First-principles data

At the PBEsol level, CsRbNiF5 [Imm2] shows a largest on-site spin moment of 0.709 μ_B.
At the DD-RSH-CAM level, CsMnCl3 [Pm-3m] shows a largest on-site spin moment of 4.673 μ_B.
At the HSE06 level, CsOsF6 [R-3m] (-0.5% uniaxial deformation along [1-100]) shows a largest on-site spin moment of 2.353 μ_B, an E(ε) − E(0) of 0.076 meV/atom and a uniaxial stress (+ tensile, − compressive) of -0.100 GPa.
According to r2SCAN-L, NpBr3 [P63/m] has a largest on-site spin moment of 3.960 μ_B.
According to r2SCAN+D3(BJ), MgAg2MoSe4 [I-4] (remark: not the ground state) has a largest on-site spin moment of 1.442 μ_B.
At the OFR2 level, TaMnIr2 [P4/mmm] (uud state) shows a largest on-site spin moment of 2.237 μ_B.
According to PBEsol, Rb2LiCrI6 [P-3m1] (-2.25% equibiaxial strain in (0001)) has a largest on-site spin moment of 2.960 μ_B, a magnetocrystalline anisotropy energy (positive for an easy axis) of 0.012 meV/atom, a MAE per unit volume (positive for easy-axis anisotropy) of 0.053 MJ/m³, an orbital magnetic moment of the most magnetic element of 0.082 μ_B, an E(ε) − E(0) of 4.390 meV/atom and an average in-plane normal stress (+ tensile, − compressive) of -0.888 GPa.
According to mTASK, SrV2MoO8 [C2/m] has a largest on-site spin moment of 1.572 μ_B.
At the PBEsol+U level, Ca2CrSbO6 [C2/m] (parallel spins) shows a largest on-site spin moment of 2.619 μ_B. As measured, Ca2CrSbO6 (P21/c) has an ordered moment of 2.564 μB (for Cr, 2 K, neutron powder diffraction).
At the r2SCAN-L level, BaCaMnO4 [I4mm] shows a largest on-site spin moment of 2.575 μ_B.
At the HISS level, Fe10MnCo [P-1] shows a largest on-site spin moment of 3.936 μ_B.
According to HSE12s, FeIr2Zn [R-3m] (up-up-down-down spin configuration) has a largest on-site spin moment of 3.653 μ_B.
At the HSE06 level, CrTi5ZrN7 [R3m] shows a largest on-site spin moment of 2.412 μ_B.
At the PBEsol+U level, CuZn2P2O8 [P-1] shows a largest on-site spin moment of 0.700 μ_B.
According to WC, Mn3Cu3Se8 [R-3m] (120-degree spin ordering) has a largest on-site spin moment of 3.005 μ_B and an energy relative to the ferromagnetically initialized state of 37.87 meV per Mn atom.
At the HSE06 level, BaCa5Ir2O12 [P1] shows a largest on-site spin moment of 1.726 μ_B.
According to revPBE0, Cs4IrS4 [C2/m] (+3% uniaxial strain along [100], other dimensions held) (remark: not the ground state) has a largest on-site spin moment of 1.507 μ_B.
According to N12-SX, C14H24N2NiO15P4 [C2/c] (+1% biaxial strain in the (001) plane) has a largest on-site spin moment of 1.702 μ_B.
At the PBEsol level, Ba2NiGe2O7 [P-421m] shows a largest on-site spin moment of 1.535 μ_B.
According to PBEsol+U, CsMnBr3 [P63/mmc] (-1% equibiaxial strain in (0001)) (remark: not the ground state) has a largest on-site spin moment of 4.637 μ_B, an E(ε) − E(0) of 0.733 meV/atom and an average in-plane normal stress (+ tensile, − compressive) of -0.375 GPa. Measurements on unstrained CsMnBr3 (P63/mmc) find an ordered moment of 3.3 μB (for Mn, extrapolated to 0 K, by neutron scattering).
At the optPBE-vdW level, NiSeO4 [Cmcm] (remark: not the ground state) shows a largest on-site spin moment of 1.592 μ_B.
At the HSE06 level, MgMn2Hg2Te5 [Cm] (spins alternating (010) planes) shows a largest on-site spin moment of 4.476 μ_B.
According to r2SCAN, MgFeSn [P4/nmm] (↑↓↑↓ spin order) has a largest on-site spin moment of 2.622 μ_B and a ΔE vs. the FM-start solution of 151.6 meV per Fe atom.
At the r2SCAN level, InCrFCl2 [P4/mmm] (spins parallel) shows a largest on-site spin moment of 3.090 μ_B.
According to PBEsol, MnZnGa4O8 [F-43m] (+2% equibiaxial strain in (111), other strain components zero) has a largest on-site spin moment of 4.381 μ_B, an E(ε) − E(0) of 10.27 meV/atom and an average in-plane normal stress (+ tensile, − compressive) of 7.861 GPa.
According to HSE06, Mn2Co3GaS8 [R-3m] (remark: not the ground state) has a largest on-site spin moment of 4.363 μ_B.
At the r2SCAN level, wolframite-type NiWO4 (under 2 GPa) shows a largest on-site spin moment of 1.659 μ_B. Experimentally, NiWO4 (P2/c) has an ordered moment of 2.25 μB (for Ni, by neutron diffraction, on a single crystal).
According to LDA+SOC, NpCuSe2 [P21/c] has a largest on-site spin moment of 3.373 μ_B and a maximum absolute local orbital moment of 3.344 μ_B.
According to HSE06, Sm2NiZnO6 [C2/m] has a largest on-site spin moment of 4.893 μ_B.
According to LDA (VWN)+U, MnAs2O6 [P-31m] (uud state) has a largest on-site spin moment of 4.549 μ_B and an energy relative to the ferromagnetically initialized state of -5.380 meV per Mn atom.
According to rVV10+SOC, CdI2-type FeBr2 [P-3m1] (uud state) has a largest on-site spin moment of 3.418 μ_B and a maximum absolute local orbital moment of 0.180 μ_B. In experiments on FeBr2 (P-3m1), the ordered moment is 4.2 μB (for Fe, 4.2 K).
According to HSE06, Cs2LiCrBr6 [P-3m1] (parallel spins) has a largest on-site spin moment of 3.023 μ_B.